{"formula": "rhombohedral HfSnPtSe6", "sg": "#146", "xc": "HISS", "theoretical smallest direct gap [eV]": 2.153, "hole mass (harmonic mean over directions) [m_e]": 0.519}
{"formula": "orthorhombic TiIrGe", "sg": "#62", "case": "(010) surface plane, 7.9 Å film", "xc": "r2SCAN", "remark": "doubtful: the gap is so narrow that the bands may be crossed or inverted", "theoretical smallest direct gap [eV]": 0.171}
{"formula": "orthorhombic AgInSe2", "case": "(100) surface plane, 3.7 Å film", "xc": "HISS", "theoretical smallest direct gap [eV]": 3.363, "lab value": "bulk AgInSe2 (chalcopyrite, I-42d): band gap = 1.24 eV"}
{"formula": "monoclinic La2AuP2O", "sg": "#12", "case": "(110) surface plane, 4.0 Å film", "xc": "HSEsol+SOC", "theoretical smallest direct gap [eV]": 1.949}
{"formula": "MgCu2SiSSe3", "sg": "Cm", "case": "(010) surface, 4.0 Å film", "xc": "HSE06", "theoretical smallest direct gap [eV]": 3.372}
{"formula": "UPb2TeO8", "sg": "P21/c", "case": "(001) surface, 7.9 Å film", "xc": "HSE06", "theoretical smallest direct gap [eV]": 3.645}
{"formula": "Zn3S2Te", "sg": "P3m1", "xc": "r2SCAN", "theoretical smallest direct gap [eV]": 0.766}
{"formula": "Pb2Sn2SeTe3", "sg": "C2/m", "case": "(010) surface, 11.1 Å film", "xc": "HSE06", "theoretical smallest direct gap [eV]": 0.393}
{"formula": "monoclinic InAl2As3", "sg": "#9", "xc": "HSE06", "theoretical smallest direct gap [eV]": 1.960}
{"formula": "monoclinic Ba2SrWO6", "sg": "#12", "case": "(010) surface plane, 6.0 Å film", "xc": "rMS-RPBEl", "theoretical smallest direct gap [eV]": 2.621}
{"formula": "trigonal CsCdBiBr6", "sg": "#149", "case": "(11-20) surface plane, 3.6 Å film", "xc": "r2SCAN", "theoretical smallest direct gap [eV]": 3.029}
{"formula": "Rb2AgRhCl6", "case": "(10-10) film, about 12 Å thick (on the ordered crystal's own axes)", "xc": "mBEEF", "theoretical smallest direct gap [eV]": 1.985}
{"formula": "MgBeZn2Te4", "sg": "P3m1", "case": "(11-20) surface, 10.6 Å film", "xc": "HSE06", "theoretical smallest direct gap [eV]": 3.012}
{"formula": "orthorhombic Rb2PdSSe", "sg": "#44", "case": "(100) surface plane, 3.7 Å film", "xc": "HSE06", "theoretical smallest direct gap [eV]": 1.547}
{"formula": "monoclinic WMoS4", "sg": "#8", "xc": "rev-vdW-DF2", "theoretical smallest direct gap [eV]": 1.588, "lab value": "WMoS4 (alloy, P63/mmc): smallest direct gap = 1.92 eV (80 K, reflectance)"}
{"formula": "orthorhombic BaMgF4", "sg": "#63", "case": "(010) surface plane, 21.6 Å film", "xc": "r2SCAN-L", "theoretical smallest direct gap [eV]": 7.047, "lab value": "bulk BaMgF4 (Cmc21): optical gap = 9.5 eV (absorption onset from transmission and excitation spectra)"}